First-principles data

1. zinc-blende boron phosphide: LDA calculated widest band gap in the vicinity of the Fermi level 1.235 eV, calculated ε(lowest unoccupied) − ε(highest occupied) 1.235 eV; vs observed: band gap = 2.0 eV (300 K)
2. Hf2ZrS5Te (Cm, No. 8), 2D sheet, 2 layers thick: LDA workfunction 5.36 eV
3. Ni3Si (trinickel silicide) (R-3m, No. 166), substitutional gold on the nickel site (AuNi), 8.33% Au-doped, under +1.2% (111) epitaxial strain: PBEsol average DOS within approximately ±0.4 eV of the Fermi level 0.463 states/eV per atom
4. Sc2O3 (scandium oxide) (R-3c, No. 167), substitutional nitrogen on the oxygen site (NO), 1/24 substitution: r2SCAN total magnetic moment per cell 1 μB, largest on-site spin moment 0.658 μB
5. TiVWN3 (Amm2), (010) surface, 7.1 Å film: PBE workfunction 4.11 eV
6. TiSn3S5Se3 (P3m1, No. 156), neutral antisite sulfur on the tin sublattice (SSn) (site 1 of 3), supercell of 36 atoms: r2SCAN+rVV10 calculated widest band gap in the vicinity of the Fermi level 0.511 eV, calculated ε(lowest unoccupied) − ε(highest occupied) 0.511 eV
7. ThGe2 (Cmmm): SevenNet-l3i5 (machine-learned potential) average volume per atom 23.7 Å³/atom
8. Li4Cd2SiGeO8 (Pm, No. 6): r2SCAN+D3(BJ) (remark: doubtful: it includes the strain energy of another functional's geometry) formation energy referenced to the Pmn21 phases of Li2CdGeO4 and Li2CdSiO4 1.763 meV/atom
9. Ga2AlSbAs2 (C2): MACE-MPA-0 (machine-learned potential) average volume per atom 25.4 Å³/atom
10. TaTi3Si4 (Pmmm, No. 47), neutral antisite titanium on the tantalum sublattice (TiTa), 32 atoms per supercell, pure elements as reference: PBE (remark: doubtful: it includes the strain energy of another functional's geometry) defect formation enthalpy ΔHf -0.68 eV
11. Ti2CrN3(10-10) slab (P-3m1, No. 164), t_film = 5.1 Å: PBEsol surface energy σ 2.69 J m⁻²
12. BiSbTe3 (R3m, No. 160), 2D sheet, 2 layers thick: HSEsol (remark: doubtful) ionization energy 5.39 eV
13. zinc-blende aluminum arsenide (F-43m, No. 216), neutral vacancy on the arsenic sublattice (VAs), supercell of 32 atoms: PBE (remark: doubtful) total magnetic moment per cell 0.336 μB, largest on-site spin moment 0.019 μB
14. TiRuTe(110) slab (F-43m, No. 216), t_film = 4.3 Å: WC (remark: doubtful: it includes the strain energy of another functional's geometry) surface energy σ 1.43 J m⁻²
15. Ta2Se (P4/nmm, No. 129), substitutional niobium on the tantalum site (NbTa) (8-fold site), 1/16 substitution: r2SCAN+D3(BJ) average DOS within approximately ±0.4 eV of the Fermi level 0.515 states/eV per atom
16. PdF2-type magnesium fluoride(001) slab, t_film = 9.9 Å: r2SCAN surface energy σ 0.99 J m⁻²
17. chalcopyrite copper indium sulfide(110) slab (I-42d, No. 122), t_film = 9.9 Å: PBEsol electron affinity (EA) 4.42 eV; vs observed: CuInS2 (chalcopyrite, I-42d): electron affinity = 4.04 eV
18. Sc2InYN4 (Cmmm, No. 65): PBE unit cell dimension a 6.536 angstrom, b 9.430 angstrom, lattice constant c 3.313 angstrom, volumetric mass density 5.688 g/cm3, mean nearest-neighbour (NN) spacing 2.324 angstrom, average distance between Y and its 6 nearest neighbours 2.336 angstrom
19. Mg3Zn2O5(100) slab (C2/m, No. 12), t_film = 12.9 Å: r2SCAN surface energy σ 2.86 J m⁻²
20. CoAuIn2Al2(11-20) slab (R-3m, No. 166), t_film = 4.2 Å: PBE average DOS within approximately ±0.2 eV of the Fermi level 0.667 states/eV per atom
21. La4S5O (Cm), (010) surface, 8.6 Å film: PBE+D3(BJ) ionization energy 4.35 eV
22. NbSSe (Pm, No. 6), neutral antisite selenium on the sulfur sublattice (SeS) (site 2 of 2), supercell of 36 atoms: r2SCAN+D3(BJ) (remark: doubtful) average DOS within approximately ±0.4 eV of the Fermi level 0.586 states/eV per atom
23. Ga6Te4SeS, 2D sheet: revPBE (remark: doubtful) electron affinity (EA) 3.37 eV
24. BaGa4Se7 (Pc), S substituting for Se (site 7 of 7), 1 in 14: PBEsol (remark: doubtful) energy of substitution -0.21 eV